Computed values

We ran PBEsol on silver subfluoride (Ag2F) (P-3m1) (+2% [1-100] uniaxial strain, lateral dimensions fixed) and found that its theoretical bandgap is 0.0 eV. Experimentally, unstrained Ag2F (hexagonal, P-3m1) has a band gap of 0 eV (a metal, no gap).
When rocksalt hafnium mononitride (at 5 GPa) is calculated with LDA, the density of states within about 0.2 eV of the Fermi energy is 0.286 states/eV per atom, the mean carrier speed at the Fermi energy is 11.46 10⁵ m/s, the free-carrier plasma energy averaged over all directions is 9.617 eV and the direction-averaged ρλ is 6.325 10⁻¹⁶ Ω m². Experiment gives HfN (Fm-3m) a plasma energy of 8.09 eV (film, 295 K, Drude-Lorentz fit to published optical spectra).